Computed values

[GGA-PBEsol] trigonal Mg3Mn3Se4Te2 (space group P3m1) (remark: not the ground state; without LO-TO splitting): maximum zone-center phonon frequency (no LO-TO splitting) = 288 cm^-1
[AM05] tetragonal Ge2HfNi2 (space group I4/mmm) (remark: without LO-TO splitting): maximum zone-center phonon frequency (no LO-TO splitting) = 317 cm^-1
[LDA] orthorhombic stannous oxide (space group Pmn21), +2.25% shear deformation between [100] and [010] (remark: without LO-TO splitting): maximum zone-center phonon frequency (no LO-TO splitting) = 479 cm^-1
[GGA-PBEsol] monoclinic SbSrZn (space group C2/m) (remark: without LO-TO splitting): maximum zone-center phonon frequency (no LO-TO splitting) = 184 cm^-1
[HSE12s] cubic AuCrZr2 (space group Fm-3m), with the lattice vectors of Zr2MoAu (remark: doubtful; without LO-TO splitting): maximum zone-center phonon frequency (no LO-TO splitting) = 170 cm^-1
[PET-OMat-S (machine-learned potential)] orthorhombic ordered Sn0.2Ge0.8 (space group Imma), (100) biaxial strain, ε = +1.2% (remark: without LO-TO splitting): maximum zone-center phonon frequency (no LO-TO splitting) = 257 cm^-1
[HSE06+D3(BJ)] trigonal Pt2Se6Zr (space group P-3m1) (remark: without LO-TO splitting): maximum zone-center phonon frequency (no LO-TO splitting) = 282 cm^-1
[r²SCAN] tetragonal Al2Cu2Ti (space group I4/mmm) (remark: without LO-TO splitting): maximum zone-center phonon frequency (no LO-TO splitting) = 348 cm^-1
[GGA-PBEsol] tetragonal ordered Sn0.5Si0.5O2 (space group P-421m) (remark: without LO-TO splitting): maximum zone-center phonon frequency (no LO-TO splitting) = 841 cm^-1
[GGA-PBEsol] hexagonal FeGe (space group P6/mmm), +3% biaxial strain in the (10-10) plane, other dimensions held (remark: without LO-TO splitting): maximum zone-center phonon frequency (no LO-TO splitting) = 305 cm^-1; vs observed: unstrained FeGe (cubic B20, P213): highest zone-centre phonon = 290 cm⁻¹ (single crystal, far-infrared reflectivity)
[r²SCAN] rhombohedral CsO2Tl (space group R-3m), (0001) biaxial strain, ε = -1.5% (remark: without LO-TO splitting): maximum zone-center phonon frequency (no LO-TO splitting) = 424 cm^-1
[HSEsol] trigonal CaCu2Ge2Y (space group P-3m1) (remark: without LO-TO splitting): maximum zone-center phonon frequency (no LO-TO splitting) = 223 cm^-1